## SbTe5 (C2221)
r²SCAN+rVV10 results
volume per atom: 35.1 Å3/atom

## SrCuAuO4 (C2/c)
hybrid DFT (HSE06) results
volume per atom: 13.0 Å3/atom

## TaW₂MoN₆ (Cmcm, #63)
DFT-PBEsol results
volume per atom: 10.9 Å3/atom

## dicopper tin trisulfide (Cc, #9)
DFT (r2SCAN) results
volume per atom: 20.0 Å3/atom
experiment: volume = 20.06 Å³/atom (293 K, diffraction)

## Y12O11(O2)7 (P1)
r²SCAN+rVV10 results
volume per atom: 12.7 Å3/atom

## Ti₄Pt₂B₉ (P3m1, #156)
DFT (r2SCAN) results
volume per atom: 9.5 Å3/atom

## Ni6TeO8 (Fm-3m)
r²SCAN+U results
volume per atom: 10.3 Å3/atom

## RbTiO₃ (P-1, #2)
DFT (r2SCAN) results
volume per atom: 15.8 Å3/atom

## Mg₂Ti₃Pt₂₃ (R-3m, #166)
DFT (r2SCAN) results
volume per atom: 15.2 Å3/atom

## Ca₂HfZrO₆ (P2₁/c, #14)
hybrid DFT (HSE06) results
volume per atom: 12.8 Å3/atom

## PbSm₂ZrO₇ (Imma, #74)
DFT (r2SCAN) results
volume per atom: 14.0 Å3/atom

## Pt₅Cd₂AlSi₇ (Cmm2, #35)
DFT (r2SCAN) results
volume per atom: 16.8 Å3/atom

## Ir₂Zn₂B (Immm, #71)
BEEF-vdW results
volume per atom: 13.9 Å3/atom
experiment: Ir2Zn2B (Cmcm): volume = 12.73 Å³/atom (diffraction)

## NaCuTe (P2₁3, #198)
r²SCAN+rVV10 results
volume per atom: 25.9 Å3/atom
experiment: NaCuTe (P4/nmm): volume = 22.73 Å³/atom (diffraction)

## NaCuIn₂S₄ (I-42m, #121)
r²SCAN+rVV10 results
volume per atom: 23.3 Å3/atom

## Li₁₃Ag₃Co₁₆C₆₄O₆₄ (R3m, #160)
DFT (r2SCAN) results
volume per atom: 17.3 Å3/atom

## MoB2O6 (P21)
r²SCAN+rVV10 results
volume per atom: 11.2 Å3/atom

## Zr₅Ge₄ (R3, #146)
DFT (r2SCAN) results
volume per atom: 20.4 Å3/atom

## copper(I) dicyanamide (Cmcm, #63)
r²SCAN+rVV10 results
volume per atom: 12.7 Å3/atom

## Sc₃Ti₅N₅ (C2/m, #12)
DFT (r2SCAN) results
volume per atom: 12.4 Å3/atom

## CoNb₂O₃ (P4/mmm, #123)
DFT-PBEsol results
volume per atom: 11.4 Å3/atom

## Ta₃Au (P4/nmm, #129)
DFT (r2SCAN) results
volume per atom: 17.8 Å3/atom
experiment: Ta3Au (Pm-3n): volume = 17.78 Å³/atom (diffraction)

## Ti₃VC₄ (Pm-3m, #221)
DFT (r2SCAN) results
volume per atom: 9.8 Å3/atom

## CdI2 (P42/nmc)
r²SCAN+D4 results
volume per atom: 41.7 Å3/atom
experiment: CdI2 (P3m1): volume = 35.47 Å³/atom (diffraction)